Calculated properties

[DFT-PBEsol] cubic TiGa7 [Fm-3m], +1% biaxial (001) strain at constant perpendicular cell length: DOS within ~0.2 eV of EF = 0.541 states/eV per atom, strain energy per atom = 1.719 meV/atom, mean biaxial stress (tension positive) = 1.771 GPa
[DFT-r2SCAN] Cd3GeO4 [P1] (remark: doubtful: two programs disagree under PBEsol): unit-cell parameter b = 5.346 angstrom
[DFT-HSE06] Ca4N2Se [Cmcm], at 15 GPa: average volume per atom = 17 Å^3/atom
[DD-r²SCANH] cubic xenon [Fm-3m]: calculated min. direct gap = 10.07 eV [observed: Xe (solid, Fm-3m): band gap 9.3 eV (55 K)]
[r²SCAN+D3(BJ)] C18H16N2O4 [P-1], at 4.5 GPa (remark: doubtful): hole effective mass mh* harmonically averaged over directions = 3.180 mₑ
[mBEEF] monoclinic Cs2Al2Se3S [Pm] (remark: doubtful): hole effective mass mh* harmonically averaged over directions = 2.617 mₑ
[DFT-PBEsol] Mn3NbFe2 [P4/mmm]: magnetization M = 1.2 μB/atom
[DFT-HSE06] monoclinic Li2SrGeS3Se [Cm]: enthalpy of formation = -1.3 eV atom⁻¹
[DFT-PBEsol] Li2ZnSiSe2Te2 [C2]: bulk modulus B0 = 36 GPa
[DFT-PBEsol] AlB2N2As [P3m1]: average volume per atom = 10 Å^3/atom
[DFT (LDA)] rhombohedral Al7As4Sb3 [R3], [0001] axis strained uniaxially by +0.8%: hole effective mass mh* harmonically averaged over directions = 0.210 mₑ
[DFT-PBEsol] tetragonal MoRu8 [I4/mmm]: enthalpy of formation = 0.1 eV atom⁻¹
[OFR2] ZnV2O6 [Amm2]: average volume per atom = 15 Å^3/atom [observed: ZnV2O6 (C2): volume 11.07 Å³/atom (diffraction)]
[DFT-r2SCAN] tetragonal uranium nitride chloride [P4/nmm], uniaxially strained by +3% along [001], zero transverse strain: largest atomic spin magnetic moment = 1.981 Bohr magnetons
[WC] orthorhombic RbAg3Br6 [Cmmm] (remark: doubtful: it includes the strain energy of another functional's geometry): enthalpy of formation = -0.7 eV atom⁻¹
[DFT-HSE06] Ge4SF6 [R3]: calculated min. direct gap = 4.136 eV
[MACE-MPA-0 (machine-learned potential)] tetragonal VCu6In [P4/mmm], keeping the VPd6In lattice: Voigt–Reuss–Hill shear modulus = 24.30 GPa, aggregate Young's modulus Y (VRH) = 61.70 GPa, C11 = 71.65 GPa, C12 = 38.82 GPa, C13 = 33.22 GPa, C33 = 54.17 GPa
[r²SCAN+D4] Ba4Cu2Au [P-1], C2/m order: DOS within ~0.4 eV of EF = 0.769 states/eV per atom
[DFT (LDA)] Pd3RuTe6 [Cm] (remark: doubtful: it includes the strain energy of another functional's geometry): enthalpy of formation = -0.2 eV atom⁻¹
[SevenNet-0 (machine-learned potential)] rhombohedral NiZnCl6 [R-3]: enthalpy of formation = -0.5 eV atom⁻¹
[DFT-HSE06] hexagonal Nb6FeBi2 [P-62m]: DOS within ~0.2 eV of EF = 0.555 states/eV per atom
[PET-OMAD-S (machine-learned potential)] tetragonal WMoO6 [P4/mmm]: bulk modulus B0 = 226 GPa
[DFT-PBEsol] monoclinic Ba4Sr3MgGe4 [Pm], under biaxial strain of +0.75% in the (001) plane (remark: doubtful: the gap is so narrow that the bands may be crossed or inverted): calculated min. direct gap = 0.068 eV
[DFT-r2SCAN] monoclinic Pd3In4 [C2/m]: In-site bond distance averaged over the first neighbor shell = 2.815 angstrom